DFT results

Crystal	Space group	Case	Functional	Remark	Result	lab value
tetragonal MoSnNa2N4	I-4	-	PBEsol	-	low-frequency dielectric constant 12.6	-
trigonal FeCo	P-3m1	-	PBEsol	not the ground state	D(E) averaged from about 0.2 eV below to about 0.2 eV above E_F 1.364 states/eV per atom; ⟨v_F⟩ 2.726 10⁵ m/s; DOS spin polarization near E_F 3.58 %; largest local magnetic moment (spin contribution) 1.230 μB	FeCo (Pm-3m): ordered moment = 2.9 μB (for Fe, ordered alloy, neutron diffraction and magnetometer)
rhombohedral GaCr2N	R3m	FM ordering	AM05	doubtful: it includes the strain energy of another functional's geometry	ΔH_f -0.35 eV/atom	-
tetragonal SnZnPt2Ca	P4/nmm	-	HSE06	-	average volume per atom 20.3 Å³/atom	-
rhombohedral LaKSSe	R3m	-	PBEsol	-	electron effective mass m* 0.64 m_0	-
La3Zn2N3P2	I4/mmm	-	MACE-MPA-0 (machine-learned potential)	without LO-TO splitting	highest phonon wavenumber at q = 0 (without LO–TO splitting) 755 cm⁻¹	-
hexagonal AuNaSe	P63/mmc	-	PBEsol	-	ΔH_f -0.52 eV/atom	-
rhombohedral Ga4NiCo2Y	R-3m	-	MACE-MPA-0 (machine-learned potential)	-	average volume per atom 15.2 Å³/atom	-
rhombohedral Ga4Ag3Pt	R3	-	LDA	doubtful: it includes the strain energy of another functional's geometry	ΔH_f -0.16 eV/atom	-
cubic Cr2Ta	Fd-3m	-	r2SCAN	-	average volume per atom 13.6 Å³/atom	Cr2Ta (P63/mmc): volume = 14.11 Å³/atom (diffraction)
monoclinic Ga4CdSb4Se	Cm	-	PBEsol	doubtful: it relaxed to a cell whose proportions differ from the given one's by over 8%	average volume per atom 28.5 Å³/atom	-
hexagonal Bi2FeY6	P-62m	-	PBEsol	-	unit-cell parameter a 8.237 Å; unit-cell parameter c 4.116 Å; ρ 6.915 g/cm3; mean distance to the closest neighbouring atom 3.054 Å	-
orthorhombic MnMg2Se3	Imm2	P = 2 GPa	PET-OMat-S (machine-learned potential)	-	average volume per atom 25.4 Å³/atom	-
tetragonal In2RhV5	P-4m2	-	r2SCAN	-	reflectivity R(λ = 589 nm) 60.65 %; optical constant n at 193 nm 1.200	-
monoclinic PtMo3S7Te	Pm	-1.2% uniaxial deformation along [100]	r²SCAN+D3(BJ)	-	average volume per atom 19.7 Å³/atom	-
monoclinic ordered Ta0.5Nb0.5C	Cm	-	LDA	-	D(E) averaged from about 0.4 eV below to about 0.4 eV above E_F 0.340 states/eV per atom	-